Simulation summary

Si2Se3S (space group No. 5) by PBEsol+D3(BJ) -> volume 22.8 Å³ per atom
GaLuCsF7 (space group No. 38) by DFT-r2SCAN -> volume 15.0 Å³ per atom
BiAu3S4 (space group No. 121) by DFT-HSE06 -> energy of formation 0.13 eV per atom
Al3In2N3P2 (space group No. 160) by PET-OMAD-S (machine-learned potential) -> bulk modulus 111 GPa
AuCd-type PtMo, +0.5% uniaxial strain along [001] by DFT-PBEsol -> volume 14.9 Å³ per atom
BaSr3Cu2O4Se2 (space group I4mm) by DFT-HSE06 -> theoretical band gap 0.00 eV
BiPdOs (space group No. 216) by r2SCAN-L -> volume 20.7 Å³ per atom
CH5NO2 (space group No. 7), at 1 GPa by HSE06+D3(BJ) -> theoretical band gap 6.56 eV
Al3In4N7 (space group No. 160) by DFT-HSE06 -> volume 13.2 Å³ per atom
SnZn2SiO6 (space group No. 146) by DFT-PBEsol -> lowest optical phonon at the zone centre (negative if imaginary) 113.1 cm⁻¹, mean electronic relative permittivity 4.353, long-wavelength refractive index (mean over directions) 2.086, birefringence (extraordinary less ordinary index) -0.078
Hf2SrRa2O7 (space group No. 139), on the lattice of Ba2SrHf2O7 by PET-MAD-S 1.6 (machine-learned potential) -> lowest optical phonon at the zone centre (negative if imaginary) 47.01 cm⁻¹
K2GeAs2 (space group Ibam) by PBEsol+D3(BJ) -> volume 28.6 Å³ per atom [experiment: volume 30.58 Å³/atom (diffraction)]
W2ZrSSe5 (space group No. 156) by rVV10 -> elastic constant C33 51.51 GPa, elastic constant C44 16.61 GPa, Poisson's ratio (Hill average) 0.231
Sn2GeS3Se3 (space group P3m1) by PET-OMat-S+D3(BJ) (machine-learned potential) -> elastic constant C44 8.96 GPa, Poisson's ratio (Hill average) 0.291
Zn5MgTe6 (space group No. 156), +1.6% biaxial strain in the (10-10) plane by PET-OMat-S (machine-learned potential) -> energy relative to the unstrained cell 3.402 meV/atom, mean in-plane stress, positive in tension 1.139 GPa
Ga4InN5 (space group No. 44) by DFT-PBEsol -> bulk modulus 175 GPa
GaMnTi (space group No. 107) by DFT-HSE06 -> mean electron mass 0.47 electron masses
Ga2SnI6 (space group R3) by r2SCAN+D3(BJ) -> hole mass (harmonic mean over directions) 1.200 m_e
Rh2FeZr3 (space group No. 123) by DFT-HSE06 -> density of states within about 0.2 eV of the Fermi level 0.507 states/eV per atom, spin polarisation near the Fermi level 10.65 %, largest spin moment on one atom 2.885 μB
Ga4AlSr (space group No. 191) by rMS-RPBEl -> volume 21.1 Å³ per atom
Ni6PtPd2Mn3 (space group No. 12) by DFT-r2SCAN -> mean distance from Pt to its 12 nearest neighbours 2.605 Å, mean distance from Pd to its 12 nearest neighbours 2.606 Å
PbCo2Sc (space group No. 225) by DFT-HSE06 -> density of states within about 0.2 eV of the Fermi level 0.458 states/eV per atom, spin polarisation near the Fermi level -58.07 %, largest spin moment on one atom 1.861 μB
TiZr2Mg (space group No. 123) by DFT-PBEsol -> volume 20.9 Å³ per atom
PdFe4Hf (space group No. 216) by MACE-MPA-0 (machine-learned potential) -> shear modulus (Hill average) 88.67 GPa, Young's modulus (Hill average) 230.5 GPa, elastic constant C11 295.4 GPa, elastic constant C12 139.9 GPa, elastic constant C44 96.81 GPa, Poisson's ratio (Hill average) 0.300
Cu3SrBaO5 (space group No. 38), -2% biaxial strain in the (001) plane by AM05 -> volume 13.7 Å³ per atom
In3Hg2Au3Te8 (space group No. 81) by DFT-r2SCAN -> energy of formation -0.27 eV per atom
Ir2RuSi2 (space group No. 164) by DFT-PBEsol -> lowest optical phonon at the zone centre (negative if imaginary) 123.4 cm⁻¹, resistivity from phonons at 300 K (in the basal plane) 9.765 μΩ cm, resistivity from phonons at 300 K (along c) 16.18 μΩ cm, electron-phonon coupling constant λ 0.333, electrons' mean free path at 300 K 9.370 nm
ScPt2Al (space group P63/mmc) by DFT-PBEsol -> lowest optical phonon at the zone centre (negative if imaginary) 64.36 cm⁻¹, resistivity from phonons at 300 K (in the basal plane) 20.93 μΩ cm, resistivity from phonons at 300 K (along c) 35.85 μΩ cm, electron-phonon coupling constant λ 0.467, electrons' mean free path at 300 K 6.197 nm
AlCoSi (space group No. 11), at 3 GPa by DFT-r2SCAN -> volume 13.1 Å³ per atom
AuAgRh2Hf8 (space group No. 139), -3% biaxial strain in the (110) plane by DFT (LDA) -> density of states within about 0.4 eV of the Fermi level 0.618 states/eV per atom
α-germanium telluride by DFT-PBEsol -> lowest optical phonon at the zone centre (negative if imaginary) 80.46 cm⁻¹, mean lattice thermal conductivity at 300 K 3.954 W/(m K), lattice thermal conductivity across the c axis at 300 K 4.329 W/(m K), lattice thermal conductivity along the c axis at 300 K 3.204 W/(m K), mean lattice thermal conductivity at 300 K with a single isotope of each element 4.040 W/(m K) [experiment: thermal conductivity 5.9 W/(m K), thermal conductivity 2.04 W/(m K) (lattice part), thermal conductivity 1.75 W/(m K) (polycrystal, 295 K, less the electrons' part, laser flash)]
Pb3HgSe3Te (space group No. 160), at 4 GPa by B1WC -> volume 24.9 Å³ per atom